DFT results

When HfTi$_{3}$Si$_{2}$Ge$_{2}$ (#6) is calculated with revPBE, the density of states N(E) averaged over approximately E$_{F}$ ± 0.2 eV is 0.310 states/eV per atom. When unstrained FeB (Pnma) is measured, the saturation moment per atom is 0.56 μB (extrapolated to 0 K). When FeB (Pnma) (+1% uniaxial strain along [001]) is calculated with DFT (r2SCAN), the total magnetic moment per atom is 0.91 Bohr magnetons per atom. In the lab, ScMn6Sn6 (P6/mmm) shows a = 5.465, c = 8.961 Å (powder X-ray diffraction). We ran DFT (PBEsol) on ScMn$_{6}$Sn$_{6}$ (#191) (ferromagnetic order) and found that its lattice constant a is 5.328 Å, its c-axis lattice parameter is 8.806 Å, its ρ is 8.336 g/cm3 and its average nearest-neighbor distance ⟨d$_{NN}$⟩ is 2.701 Å. We ran DFT (PBEsol) on zinc indium sulfide (#227) (in the unit cell of NiIn$_{2}$S$_{4}$) and found that its incompressibility is 102 GPa. We ran CHGNet 0.3.0 (machine-learned potential) on ordered ZnTe$_{0.75}$S$_{0.25}$ (#8) ([010] axis strained by +3%, remaining dimensions unchanged) and found that its E$_{strain}$ is 4.415 meV atom⁻¹ and its σ (uniaxial, tension positive) is 1.648 GPa. When K$_{2}$AuF$_{4}$ (#12) (C2/m starting geometry) is calculated with DFT (PBE), the atomic volume is 18.5 A^3/atom. We ran SevenNet-l3i5 (machine-learned potential) on PbLa$_{2}$TiO$_{6}$ (#148) and found that its heat of formation is -2.81 eV per atom. We ran PET-MAD-S 1.6 (machine-learned potential) on ordered In$_{0.5}$Ga$_{0.5}$Se (#23) and found that its heat of formation is -0.51 eV per atom.